Computed values

At the GGA-PBEsol level, GaAsO4 (gallium arsenate) (I-4, No. 82) shows a volume per atom of 16.3 Å^3/atom. In the lab, GaAsO4 (P3121) shows a volume of 13.63 Å³/atom (293 K, diffraction).
At the r²SCAN level, ThCuSi (P-6m2) shows a volume per atom of 20.2 Å^3/atom.
At the r²SCAN level, SrInSn2 (P4/mmm) shows a volume per atom of 28.3 Å^3/atom.
According to PBEsol, quasi-harmonic to first order, YAl2Si2 (P-3m1) has an α_L (directional mean, 300 K, PBEsol) of 10.1 ppm/°C, a mean linear CTE (300–1000 K, PBEsol) of 11.0 ppm/°C, a mode-averaged Grüneisen parameter at 300 K calculated with the PBEsol functional of 1.31 and a PBEsol thermal pressure coefficient at 300 K of 2.45 MPa/K.
At the DD-r2SCANH with spin-orbit coupling level, β-lead(II) oxide (Pbcm, No. 57) shows a theoretical VBM–CBM gap of 3.27 eV. As measured, it has a band gap of 2.7 eV (β-PbO massicot, orthorhombic).
At the r2SCAN's bands fitted to HSE06's (with spin-orbit coupling) level, Ba2AlNbO6 (barium aluminum niobate) (Fm-3m, No. 225) (temperature: 600, bands: hse06, carriers: electrons, doping: 21) shows an E_CBM − E_VBM of the bands used (HSE06+SOC) of 4.46 eV.
According to r2SCAN+rVV10, Sr2Zn2I (R-3m, No. 166) has a volume per atom of 30.6 Å^3/atom.
At the GGA-PBEsol level, Ti4NiH5 (Imm2) shows a formation energy of -0.50 eV atom⁻¹.
According to r²SCAN, BaRe2O8 (barium perrhenate) (I-4, No. 82) has a volume per atom of 18.4 Å^3/atom.
At the anisotropic Eliashberg theory in r2SCAN level, LuYAg2 (Fm-3m, No. 225) shows a superconducting transition temperature from anisotropic Eliashberg theory with the r2SCAN functional of 0.0 K.
At the r2SCAN+D4 level, Li3Ge4Br11 (P-1, No. 2) shows a volume per atom of 28.7 Å^3/atom.
At the r²SCAN level, AgMo6S8 (R-3, No. 148) shows a formation energy of -0.75 eV atom⁻¹.
At the r2SCAN+D4 level, Al(SeH)Se (Pma2) shows a volumetric mass density of 3.50 g/cm^3 and a formation energy with respect to competing phases of 7 meV/atom.
According to isotropic Eliashberg theory in PBEsol, Li2RhSi (F-43m, No. 216) has an isotropic Migdal–Eliashberg critical temperature of 0.6 K.
At the optB86b-vdW level, Zr2HCl2 (C2/m) shows a formation energy of -1.33 eV atom⁻¹.
At the r²SCAN level, ScReGe2 (Pbam, No. 55) shows a magnetic moment per atom of 0.00 μ_B/atom.
According to r²SCAN, Ti2ZnAl (P4/mmm, No. 123) has an Allen-Dynes logarithmic average frequency ω_ln calculated with the r2SCAN functional of 20.2 meV, a clean-limit London penetration depth (r2SCAN) of 56 nm, a ξ_0 (clean limit, r2SCAN) of 1094 nm and a r2SCAN product λ⟨ω²⟩ of EPC constant and mean square phonon frequency of 234 meV².
According to r2SCAN+rVV10, La3GaBr3 (Pm-3m, No. 221) has a formation energy of -1.61 eV atom⁻¹.
According to HSE, BiF5 (bismuth pentafluoride) (I4/m, No. 87) has a magnetic moment per atom of 0.00 μ_B/atom.
At the r²SCAN level, LaSbO4 (lanthanum orthoantimonate) (C2/c, No. 15) shows a magnetic moment per atom of 0.00 μ_B/atom.
According to r²SCAN, SrIr2GeSi (I4mm, No. 107) has a theoretical VBM–CBM gap of 0.00 eV.
According to GGA-PBEsol, CaRu2Si2 (I4/mmm, No. 139) has a ρ(300 K) for 8 nm × 8 nm wire of 34.8 μΩ-cm.
According to r2SCAN+rVV10, CoSbSe (Pmn21, No. 31) has a formation energy of -0.33 eV atom⁻¹.
According to r2SCAN+rVV10, TlI-type tin monosulfide has a formation energy of -0.50 eV atom⁻¹. As measured, SnS (Pnma) has a formation enthalpy of -100 kJ/mol, or -0.5182 eV/atom (298 K).
According to HSE, MgB2O4 (magnesium metaborate) (I-4, No. 82) has a theoretical minimum direct energy gap of 8.87 eV.
According to time-dependent r2SCAN, LiCl (lithium chloride) (P63/mmc, No. 194) has a main peak position of the TDDFT energy-loss function of 20.5 eV.
According to HSE, LiPb3InSe5 (Cm, No. 8) has a theoretical minimum direct energy gap of 1.41 eV.
At the r²SCAN level, LiRuSn4 (I4/mcm, No. 140) shows a width of the photon-energy range with indefinite permittivity of 0.00 eV, a CIE 1976 a,b chroma of 1, a L* of 78, a color coordinate a* of 0.00, a CIE 1976 colour parameter b* of -1 and a plasma energy (minimum over polarisation directions) of 2.94 eV.
At the r²SCAN level, LiLuO2 (R-3m, No. 166) (remark: without LO-TO splitting) shows a top zone-centre optical mode of 523 1/cm.
At the r²SCAN level, HfSiTe (P4/nmm) shows a r2SCAN resistivity of a square wire of width 8 nm at 300 K of 30.1 μΩ-cm.
According to isotropic Eliashberg theory in r2SCAN, TiNb2 (P-3m1, No. 164) has an isotropic Migdal–Eliashberg critical temperature of 18.2 K. In experiments on TiNb2 (Im-3m), the superconducting temperature is 9.3 K.
At the r²SCAN level, PtIn2 (Fm-3m) shows a magnetic moment per atom of 0.00 μ_B/atom.